{"formula": "BC2N", "sg": "Pmm2", "case": "(100) biaxial strain, ε = -1.5%", "xc": "DFT (PBE)", "lattice parameter along the a axis [angstrom]": 2.545, "lattice parameter b [angstrom]": 2.528, "c [angstrom]": 3.590, "crystallographic density D_x [g/cm3]": 3.512, "average nearest-neighbor distance [angstrom]": 1.543, "shortest bond length from C to its first coordination sphere [angstrom]": 1.525}
{"formula": "ordered Ba0.5Sr0.5Si2", "sg": "P2/m", "case": "(010) biaxial strain, ε = +1.5%", "xc": "DFT (PBEsol)", "lattice parameter along the a axis [angstrom]": 5.206, "lattice parameter b [angstrom]": 3.976, "c [angstrom]": 7.049, "crystallographic density D_x [g/cm3]": 3.838, "average nearest-neighbor distance [angstrom]": 2.683, "shortest bond length from Ba to its first coordination sphere [angstrom]": 3.241}
{"formula": "cupric oxide (CuO)", "sg": "P42/mmc", "case": "external pressure of 6 GPa", "xc": "DFT (PBE)", "lattice parameter along the a axis [angstrom]": 2.890, "c [angstrom]": 5.149, "crystallographic density D_x [g/cm3]": 6.141, "average nearest-neighbor distance [angstrom]": 1.935, "shortest bond length from Cu to its first coordination sphere [angstrom]": 1.935, "d_max from Cu to its first coordination shell [angstrom]": 1.935, "expt.": "CuO (tenorite, C2/c) at ambient pressure: density 6.509 g/cm³ (X-ray)"}
{"formula": "BaCdTe2", "sg": "R-3m", "case": "external pressure of 6 GPa", "xc": "DFT (PBE)", "lattice parameter along the a axis [angstrom]": 4.515, "c [angstrom]": 21.57, "crystallographic density D_x [g/cm3]": 6.605, "average nearest-neighbor distance [angstrom]": 3.096, "mean distance d_avg of the 6 nearest atoms from the Te site [angstrom]": 3.175}
{"formula": "barium indium niobate (Ba2InNbO6)", "sg": "P4/mmm", "case": "external pressure of 6 GPa", "xc": "DFT (PBE)", "lattice parameter along the a axis [angstrom]": 4.129, "c [angstrom]": 8.388, "crystallographic density D_x [g/cm3]": 6.714, "average nearest-neighbor distance [angstrom]": 2.179}
{"formula": "AgAlSb4O12", "sg": "P2/m", "xc": "DFT (PBE)", "lattice parameter along the a axis [angstrom]": 4.595, "lattice parameter b [angstrom]": 9.193, "c [angstrom]": 5.281, "crystallographic density D_x [g/cm3]": 6.061, "average nearest-neighbor distance [angstrom]": 2.016, "angle β between the conventional lattice vectors a and c [degrees]": 91.69}
{"formula": "ordered GeZr0.5Ti0.5O3", "sg": "R3m", "case": "uniaxial [0001] strain of +2.4%", "xc": "DFT (PBEsol)", "lattice parameter along the a axis [angstrom]": 5.606, "c [angstrom]": 14.60, "crystallographic density D_x [g/cm3]": 4.767, "average nearest-neighbor distance [angstrom]": 1.943, "shortest bond length from Zr to its first coordination sphere [angstrom]": 1.983, "d_max from Zr to its first coordination shell [angstrom]": 2.248}
{"formula": "ordered W0.5Mo0.5O3", "sg": "P21", "case": "(001) biaxial strain, ε = -1%", "xc": "DFT (PBEsol)", "lattice parameter along the a axis [angstrom]": 3.862, "lattice parameter b [angstrom]": 7.525, "c [angstrom]": 7.638, "crystallographic density D_x [g/cm3]": 5.623, "average nearest-neighbor distance [angstrom]": 1.786, "shortest bond length from O to its first coordination sphere [angstrom]": 1.744}
{"formula": "ordered Mg0.5Cd0.5S", "sg": "R-3m", "case": "(0001) biaxial strain, ε = +1.5%", "xc": "DFT (PBE)", "lattice parameter along the a axis [angstrom]": 3.854, "c [angstrom]": 18.41, "crystallographic density D_x [g/cm3]": 4.224, "average nearest-neighbor distance [angstrom]": 2.680, "shortest bond length from Cd to its first coordination sphere [angstrom]": 2.750, "d_max from Cd to its first coordination shell [angstrom]": 2.750}
{"formula": "antiperovskite Ca3PbO", "sg": "Pm-3m", "case": "at 3 GPa", "xc": "DFT (PBEsol)", "lattice parameter along the a axis [angstrom]": 4.730, "crystallographic density D_x [g/cm3]": 5.388, "average nearest-neighbor distance [angstrom]": 2.561, "shortest bond length from O to its first coordination sphere [angstrom]": 2.365, "d_max from O to its first coordination shell [angstrom]": 2.365, "relative change in volume ΔV/V_0 [%]": -4.603, "expt.": "Ca3PbO (Pm-3m) at ambient pressure: a = 4.847 Å (diffraction)"}
{"formula": "ordered BaZr0.5Ti0.5O3", "sg": "P4mm", "case": "(001) biaxial strain, ε = -1.2%", "xc": "DFT (PBE)", "lattice parameter along the a axis [angstrom]": 4.102, "c [angstrom]": 8.386, "crystallographic density D_x [g/cm3]": 5.999, "average nearest-neighbor distance [angstrom]": 2.177, "shortest bond length from Zr to its first coordination sphere [angstrom]": 2.054, "d_max from Zr to its first coordination shell [angstrom]": 2.338}
{"formula": "Fe3Co2Cu7", "sg": "P-4m2", "xc": "DFT (PBEsol)", "lattice parameter along the a axis [angstrom]": 3.592, "c [angstrom]": 10.52, "crystallographic density D_x [g/cm3]": 8.931, "average nearest-neighbor distance [angstrom]": 2.480, "shortest bond length from Co to its first coordination sphere [angstrom]": 2.450, "d_max from Co to its first coordination shell [angstrom]": 2.540}
{"formula": "VNbO4", "sg": "Cmmm", "xc": "DFT (PBE)", "lattice parameter along the a axis [angstrom]": 6.624, "lattice parameter b [angstrom]": 6.730, "c [angstrom]": 3.002, "crystallographic density D_x [g/cm3]": 5.157, "average nearest-neighbor distance [angstrom]": 2.000}
{"formula": "ordered LiTa0.5Nb0.5O3", "sg": "R3", "case": "(0001) biaxial strain, ε = -1%", "xc": "DFT (PBEsol)", "lattice parameter along the a axis [angstrom]": 5.086, "c [angstrom]": 13.88, "crystallographic density D_x [g/cm3]": 6.147, "average nearest-neighbor distance [angstrom]": 1.924, "shortest bond length from Li to its first coordination sphere [angstrom]": 2.008, "d_max from Li to its first coordination shell [angstrom]": 2.260}
{"formula": "Zn4ZrP2As2", "sg": "P4/mmm", "xc": "DFT (PBEsol)", "lattice parameter along the a axis [angstrom]": 3.900, "c [angstrom]": 11.36, "crystallographic density D_x [g/cm3]": 5.424, "average nearest-neighbor distance [angstrom]": 2.455}
{"formula": "thortveitite-type indium germanate", "sg": "C2/m", "case": "(010) biaxial strain, ε = +3.6%", "xc": "DFT (PBE)", "lattice parameter along the a axis [angstrom]": 7.008, "lattice parameter b [angstrom]": 8.601, "c [angstrom]": 5.189, "crystallographic density D_x [g/cm3]": 5.295, "average nearest-neighbor distance [angstrom]": 1.849, "shortest bond length from Ge to its first coordination sphere [angstrom]": 1.761, "expt.": "In2Ge2O7 (C2/m): a = 6.647, b = 8.773, c = 4.918 Å (300 K, X-ray diffraction, on the paper's own axes)"}
{"formula": "Ru2PtAgAl", "sg": "I4mm", "case": "+3% uniaxial strain along [110]", "xc": "DFT (PBEsol)", "lattice parameter along the a axis [angstrom]": 2.916, "c [angstrom]": 16.99, "crystallographic density D_x [g/cm3]": 12.23, "average nearest-neighbor distance [angstrom]": 2.594, "shortest bond length from Pt to its first coordination sphere [angstrom]": 2.684, "d_max from Pt to its first coordination shell [angstrom]": 2.916}
{"formula": "TiGeSi", "sg": "Fdd2", "xc": "DFT (PBE)", "lattice parameter along the a axis [angstrom]": 4.939, "lattice parameter b [angstrom]": 8.693, "c [angstrom]": 8.455, "crystallographic density D_x [g/cm3]": 5.437, "average nearest-neighbor distance [angstrom]": 2.593}
{"formula": "LaBiAl2O6", "sg": "R32", "case": "(0001) biaxial strain, ε = -3%", "xc": "DFT (PBE)", "lattice parameter along the a axis [angstrom]": 5.261, "c [angstrom]": 13.37, "crystallographic density D_x [g/cm3]": 7.737, "average nearest-neighbor distance [angstrom]": 1.998, "shortest bond length from O to its first coordination sphere [angstrom]": 1.893, "d_max from O to its first coordination shell [angstrom]": 1.902}
{"formula": "ordered Al0.5In0.5Sb", "sg": "P-4m2", "xc": "DFT-LDA", "lattice parameter along the a axis [angstrom]": 4.451, "c [angstrom]": 6.279, "crystallographic density D_x [g/cm3]": 5.143, "average nearest-neighbor distance [angstrom]": 2.697, "shortest bond length from Al to its first coordination sphere [angstrom]": 2.669, "d_max from Al to its first coordination shell [angstrom]": 2.669}
{"formula": "SrCaSTe", "sg": "R3m", "case": "+1% uniaxial strain along [0001]", "xc": "DFT (PBE)", "lattice parameter along the a axis [angstrom]": 4.372, "c [angstrom]": 21.93, "crystallographic density D_x [g/cm3]": 3.942, "average nearest-neighbor distance [angstrom]": 3.042, "shortest bond length from S to its first coordination sphere [angstrom]": 2.978, "d_max from S to its first coordination shell [angstrom]": 3.057}
{"formula": "KCd4As3", "sg": "R-3m", "xc": "r2SCAN meta-GGA", "lattice parameter along the a axis [angstrom]": 4.497, "c [angstrom]": 36.20, "crystallographic density D_x [g/cm3]": 5.605, "average nearest-neighbor distance [angstrom]": 2.777, "expt.": "a = 4.471, c = 35.91 Å (200 K, diffraction)"}
{"formula": "FeCuGaAl", "sg": "P4mm", "case": "external pressure of 8 GPa", "xc": "DFT (PBE)", "lattice parameter along the a axis [angstrom]": 2.906, "c [angstrom]": 5.709, "crystallographic density D_x [g/cm3]": 7.443, "average nearest-neighbor distance [angstrom]": 2.472, "mean distance d_avg of the 12 nearest atoms from the Ga site [angstrom]": 2.623}
{"formula": "Zr5NiSb3", "sg": "P63/mcm", "xc": "DFT (PBE)", "lattice parameter along the a axis [angstrom]": 8.620, "c [angstrom]": 5.815, "expt.": "a = 8.53, c = 5.773 Å (Hf5Sn3Cu type)"}
{"formula": "ordered In0.5Ga0.5S0.25Se0.75", "sg": "P3m1", "case": "(0001) biaxial strain, ε = -2%", "xc": "PBE+D3(BJ)", "lattice parameter along the a axis [angstrom]": 3.774, "c [angstrom]": 16.39, "crystallographic density D_x [g/cm3]": 5.244, "average nearest-neighbor distance [angstrom]": 2.522, "shortest bond length from Se to its first coordination sphere [angstrom]": 2.478, "d_max from Se to its first coordination shell [angstrom]": 2.606}
{"formula": "VMn12Fe10B6", "sg": "F-43m", "xc": "DFT (PBE)", "lattice parameter along the a axis [angstrom]": 10.48}
{"formula": "BiSbS3", "sg": "R3m", "case": "uniaxial [1-100] strain of +1.5%", "xc": "PBE+D3(BJ)", "lattice parameter along the a axis [angstrom]": 3.985, "c [angstrom]": 27.09, "crystallographic density D_x [g/cm3]": 5.765, "average nearest-neighbor distance [angstrom]": 2.734, "shortest bond length from S to its first coordination sphere [angstrom]": 2.669, "d_max from S to its first coordination shell [angstrom]": 2.960}
{"formula": "NaInS2", "sg": "R-3m", "case": "(0001) biaxial strain, ε = -1.2%", "xc": "DFT (PBE)", "lattice parameter along the a axis [angstrom]": 3.804, "c [angstrom]": 20.26, "crystallographic density D_x [g/cm3]": 3.962, "average nearest-neighbor distance [angstrom]": 2.713, "shortest bond length from In to its first coordination sphere [angstrom]": 2.651, "d_max from In to its first coordination shell [angstrom]": 2.651, "expt.": "unstrained NaInS2 (R-3m): a = 3.803, c = 19.89 Å (powder, X-ray diffraction)"}
{"formula": "La2TaNbO8", "sg": "C2", "xc": "r2SCAN meta-GGA", "lattice parameter along the a axis [angstrom]": 7.290, "lattice parameter b [angstrom]": 11.49, "c [angstrom]": 5.179, "crystallographic density D_x [g/cm3]": 6.791, "average nearest-neighbor distance [angstrom]": 1.981, "angle β between the conventional lattice vectors a and c [degrees]": 130.0}
{"formula": "Ba3Fe2O5", "sg": "Immm", "xc": "PBE+U", "lattice parameter along the a axis [angstrom]": 3.825, "lattice parameter b [angstrom]": 4.147, "c [angstrom]": 21.70}
{"formula": "Ag2CuIn", "sg": "P3m1", "case": "(0001) biaxial strain, ε = -1.5%", "xc": "DFT (PBEsol)", "lattice parameter along the a axis [angstrom]": 2.931, "c [angstrom]": 17.96, "crystallographic density D_x [g/cm3]": 9.796, "average nearest-neighbor distance [angstrom]": 2.735, "shortest bond length from Cu to its first coordination sphere [angstrom]": 2.478, "d_max from Cu to its first coordination shell [angstrom]": 2.931}
{"formula": "NaScHf2O6", "sg": "Pmm2", "case": "external pressure of 3 GPa", "xc": "DFT (PBEsol)", "lattice parameter along the a axis [angstrom]": 3.950, "lattice parameter b [angstrom]": 8.100, "c [angstrom]": 4.098, "crystallographic density D_x [g/cm3]": 6.596, "average nearest-neighbor distance [angstrom]": 2.062, "d_max from Hf to its first coordination shell [angstrom]": 2.139}